PBEsol run on orthorhombic LaPd (Cmcm, no. 63) finished: volume = 24.5 Å³ per atom
r2SCAN run on orthorhombic PdAu2In3 (Cmmm, no. 65) finished: volume = 21.8 Å³ per atom
rev-vdW-DF2 run on rhombohedral CdPSe3 (R-3, no. 148), ε_biax = -2% in the (0001) plane finished: volume = 24.3 Å³ per atom
PBEsol run on trigonal mercury telluride (P3_221, no. 154), ε_biax = -1% in the (0001) plane finished: volume = 28.8 Å³ per atom [observed: unstrained HgTe (F-43m): volume = 33.70 Å³/atom (diffraction)]
LDA run on trigonal TaWS2Se2 (P3m1, no. 156) finished: volume = 19.0 Å³ per atom
Vashishta (force field) run on 3C-silicon carbide (F-43m, no. 216), -0.75% uniaxial strain parallel to [110] finished: volume = 10.3 Å³ per atom [observed: unstrained SiC (F-43m): volume = 10.35 Å³/atom (diffraction)]
PET-MAD-S 1.6+D3(BJ) (machine-learned potential) run on hexagonal indium monotelluride (P6_3/mmc, no. 194), ε_biax = -3.6% in the (0001) plane finished: volume = 33.6 Å³ per atom [observed: unstrained InTe (Fm-3m): volume = 29.22 Å³/atom (diffraction)]
PBE+U run on orthorhombic lead titanate (Amm2, no. 38) finished: volume = 12.8 Å³ per atom [observed: PbTiO3 (P4mm): volume = 12.62 Å³/atom (298 K, diffraction)]
LDA run on CdSe (Fm-3m) finished: volume = 21.9 Å³ per atom [observed: CdSe (P63mc): volume = 28.05 Å³/atom (diffraction)]
MACE-MPA-0+D3(BJ) (machine-learned potential) run on Sc2GeSiO7 (Cm) finished: volume = 12.1 Å³ per atom
r2SCAN run on rhombohedral InGaO3 (R-3, no. 148), ε_biax = -0.5% in the (0001) plane finished: volume = 11.1 Å³ per atom [observed: unstrained InGaO3 (P63/mmc): volume = 11.42 Å³/atom (diffraction)]
PBE+U run on orthorhombic DyCo3O6 (Cmmm, no. 65) finished: volume = 11.2 Å³ per atom
PBEsol run on orthorhombic lutetium chromite, ε_biax = +1% in the (001) plane (remark: not the ground state) finished: volume = 10.6 Å³ per atom
rev-vdW-DF2 run on orthorhombic silver nitrite (Imm2, no. 44), -1.2% uniaxial strain parallel to [100] finished: volume = 13.3 Å³ per atom [observed: unstrained AgNO2 (Imm2): volume = 14.10 Å³/atom (diffraction)]
r2SCAN run on monoclinic AgPt3Au2 (C2, no. 5), ε_biax = -0.8% in the (001) plane finished: volume = 16.2 Å³ per atom
MACE-MPA-0 (machine-learned potential) run on tetragonal BaCuTiO4 (I4mm, no. 107), pressurized to 2 GPa finished: volume = 12.9 Å³ per atom
SevenNet-l3i5 (machine-learned potential) run on CaPbTi2O6 (P4/mmm) finished: volume = 12.1 Å³ per atom
r2SCAN run on β′-TiNi2Al finished: volume = 12.5 Å³ per atom
PBEsol run on monoclinic SbNbO4 (P2_1/c, no. 14) finished: volume = 13.6 Å³ per atom [observed: SbNbO4 (Pna21): volume = 13.47 Å³/atom (diffraction)]
r2SCAN run on CdHgS2 (R3m) finished: volume = 25.7 Å³ per atom
MACE-MPA-0 (machine-learned potential) run on tetragonal vanadium pentoxide (I4/mmm, no. 139) finished: volume = 16.0 Å³ per atom [observed: V2O5 (Pmmn): volume = 12.65 Å³/atom (diffraction)]
PBE run on rhombohedral Na2TiWO6 (R3, no. 146) finished: volume = 11.6 Å³ per atom
PBEsol run on InSe (I4/mcm) finished: volume = 26.4 Å³ per atom
RPBE run on trigonal ordered Al0.5Ga0.5Sb (P3m1, no. 156) finished: volume = 31.0 Å³ per atom
PBE run on InNa3Se2 (Pmmm) (remark: doubtful: the k-mesh, or the interpolation on it, may be too coarse) finished: volume = 32.5 Å³ per atom
PBE run on orthorhombic ordered AlP0.5As0.25Sb0.25 (Pmm2, no. 25), +0.5% uniaxial strain parallel to [100] finished: volume = 23.7 Å³ per atom
CHGNet 0.3.0 (machine-learned potential) run on Pb2SnO4 (P42/mbc), +1.2% biaxial strain in the (100) plane finished: volume = 18.6 Å³ per atom
EAM (force field) run on hexagonal close-packed rhenium, pressurized to 15 GPa finished: volume = 14.2 Å³ per atom [observed: Re (P63/mmc) at ambient pressure: volume = 14.71 Å³/atom (diffraction)]
PBE+D4 run on monoclinic CaCdBr4 (P2/m, no. 10) finished: volume = 30.5 Å³ per atom
PBEsol run on orthorhombic palladium monosilicide (Pmmn, no. 59) finished: volume = 14.0 Å³ per atom [observed: PdSi (Pnma): volume = 14.51 Å³/atom (diffraction)]
PBE+U run on trigonal Co4V2O9 (P-3c1, no. 165) finished: volume = 10.3 Å³ per atom
LDA run on hexagonal antimony (P6_3/mmc, no. 194) finished: volume = 29.0 Å³ per atom [observed: volume = 25.11 Å³/atom (diffraction)]